{"compound": "Zn2SeTe", "space_group": "#160", "method": "MS2", "volume [Å³ per atom]": 25.2}
{"compound": "LiMg2Ge", "space_group": "#225", "method": "r2SCAN", "volume [Å³ per atom]": 18.7}
{"compound": "RbZn4As3", "space_group": "#123", "system": "-0.75% biaxial strain in the (001) plane", "method": "LDA", "volume [Å³ per atom]": 20.7, "measured": "unstrained RbZn4As3 (P4/mmm): volume = 22.52 Å³/atom (200 K, diffraction)"}
{"compound": "TaV3C4", "space_group": "#187", "method": "MACE-MPA-0 (machine-learned potential)", "volume [Å³ per atom]": 11.4}